Computed values

formula	space group	theory	remark	volume per atom [A^3/atom]	experiment
pyrite-type NiS2	-	BEEF-vdW	-	15.6	volume = 15.33 Å³/atom (diffraction)
C15 NbCr2	Fd-3m	AM05	-	13.5	volume = 14.13 Å³/atom (diffraction)
L10 FePt	P4/mmm	BLYP	-	14.8	volume = 13.70 Å³/atom (diffraction)
tetragonal WB	-	r2SCANh	-	10.3	volume = 10.27 Å³/atom (diffraction)
AlB2-type MnB2	P6/mmm	r2SCAN0	-	8.5	volume = 7.93 Å³/atom (diffraction)
CsCl-type TlCl	-	r2SCAN	-	28.3	volume = 29.68 Å³/atom (diffraction)
tetragonal WOCl4	#79	PBE	-	30.9	volume = 23.94 Å³/atom (diffraction)
chalcopyrite CuGaS2	#122	r2SCAN+D4	-	18.4	volume = 18.75 Å³/atom (diffraction)
B1 MnO	-	HSEsol	-	10.5	volume = 10.96 Å³/atom (diffraction)
orthorhombic ZrPt	#63	r2SCAN0	-	18.9	ZrPt (Pm-3m): volume = 18.13 Å³/atom (diffraction)
cubic EuF2	-	B3LYP	-	17.1	volume = 16.23 Å³/atom (diffraction)
Nb2AlC MAX phase	-	SCAN	-	14.5	-
Fe2P-type Pd2Si	-	BEEF-vdW	-	14.6	volume = 13.94 Å³/atom (diffraction)
rock-salt VN	-	vdW-DF-cx	-	8.5	volume = 8.79 Å³/atom (diffraction)
monoclinic ZnWO4	-	vdW-DF3-opt2	-	11.1	volume = 11.07 Å³/atom (293 K, diffraction)
Mn7SiO12	I41/acd	r2SCAN+D3	D3 may have made this false	10.5	volume = 10.33 Å³/atom (diffraction)
zinc-blende MgS	-	vdW-DF2	-	23.6	MgS (Fm-3m): volume = 17.61 Å³/atom (diffraction)
Bi2Ga4O9	Pbam	r2SCAN+rVV10	-	12.8	volume = 12.27 Å³/atom (293 K, diffraction)
Ni2ZrAl	Fm-3m	PET-OMat (a learned potential that was trained on PBE), at its own relaxed structure and not DFT's	-	14.3	-
orthorhombic Ba2InSbSe5	#36	AM05	-	29.7	volume = 29.56 Å³/atom (153 K, diffraction)
CsIO3	R3m	r2SCAN	-	20.6	volume = 20.37 Å³/atom (296 K, diffraction)
hexagonal YAlO3	#194	LDA	-	11.4	volume = 12.34 Å³/atom (diffraction)
alpha-Bi2Mo3O12	-	PBEsol	-	13.9	volume = 13.99 Å³/atom (diffraction)
tetragonal BiOBr	P4/nmm	HSE06	-	22.9	volume = 20.64 Å³/atom (diffraction)